| crystal | space group | functional | remark | V/N [Å^3/atom] | lab value |
|---|---|---|---|---|---|
| Ti<sub>2</sub>NbSi<sub>2</sub> | P4/mbm | optB88-vdW | - | 15.5 | - |
| Al<sub>3</sub>PAs<sub>2</sub> | Imm2 | MACE-MPA-0+D3(BJ) (machine-learned potential) | - | 21.8 | - |
| HfNb2Si2 | P4/mbm | GGA-PBEsol | - | 16.1 | - |
| Mg<sub>2</sub>C<sub>3</sub> | Pnnm | MS-PBEl | - | 12.8 | - |
| Cu<sub>2</sub>CdGeSe<sub>2</sub>Te<sub>2</sub> | P1 | PET-MAD-S 1.6 (machine-learned potential) | - | 25.8 | - |
| Rb<sub>2</sub>SnI<sub>6</sub> | P2<sub>1</sub>/c | GGA-PBEsol | - | 41.2 | Rb2SnI6 (Fm-3m): volume 43.36 Å³/atom (diffraction) |
| Hg<sub>3</sub>Zn<sub>3</sub>Se<sub>2</sub>S<sub>2</sub>Te<sub>2</sub> | Cm | GGA-PBEsol | - | 26.2 | - |
| AlB2SbAs2 | Cm | PET-OMAD-S (machine-learned potential) | doubtful: it relaxed to a cell whose proportions differ from the given one's by over 8% | 17.6 | - |
| BaTiO<sub>3</sub> | C2/c | MACE-MPA-0 (machine-learned potential) | - | 18.6 | BaTiO3 (R3m): volume 12.83 Å³/atom (diffraction) |
| Mg<sub>3</sub>Au<sub>2</sub>In<sub>4</sub> | C2/m | GGA-PBEsol | - | 22.1 | - |
| Ba<sub>6</sub>Zn<sub>2</sub>HgIn<sub>3</sub> | Immm | HSE06 hybrid DFT | - | 37.6 | - |
| YbNi<sub>2</sub>P<sub>2</sub> | I4/mmm | r2SCAN+rVV10 | - | 13.6 | - |
| ScCo<sub>4</sub>Sn<sub>2</sub>Ge<sub>4</sub> | I-42m | GGA-PBEsol | - | 15.7 | - |
| BiF<sub>2</sub>Cl | Cmcm | r2SCAN meta-GGA | - | 17.2 | - |
| Sc<sub>2</sub>ZnAl<sub>2</sub> | P4/mbm | GGA-PBEsol | - | 18.7 | - |
| Ca<sub>3</sub>InO | Pm-3m | SevenNet-0 (machine-learned potential) | - | 23.1 | - |
| ullmannite-type IrSbS | - | PET-OMat-S (machine-learned potential) | - | 18.9 | IrSbS (Pca21): volume 18.23 Å³/atom (diffraction) |
| Rb<sub>4</sub>O<sub>8</sub>ICl<sub>3</sub> | Imm2 | r2SCAN meta-GGA | - | 20.5 | - |
| Ti<sub>6</sub>Co<sub>2</sub>NiPd<sub>3</sub> | Cmmm | EAM (force field) | - | 15.4 | - |
| Pb<sub>3</sub>SnSSe<sub>3</sub> | Cm | PET-OMat-S (machine-learned potential) | - | 28.9 | - |
| LiO<sub>2</sub>Cl | P4<sub>2</sub>/ncm | HSE06+D3 | - | 14.0 | volume 14.35 Å³/atom (293 K, diffraction) |
| Ag<sub>2</sub>ZnSiS<sub>4</sub> | C2 | GGA-PBEsol | - | 20.2 | - |
| Ca<sub>3</sub>Ga<sub>4</sub>Si<sub>2</sub> | C2/m | r2SCAN+D3(BJ)-ATM | - | 21.6 | - |
| RuPt4Pd | P4/mmm | r2SCAN meta-GGA | - | 14.9 | - |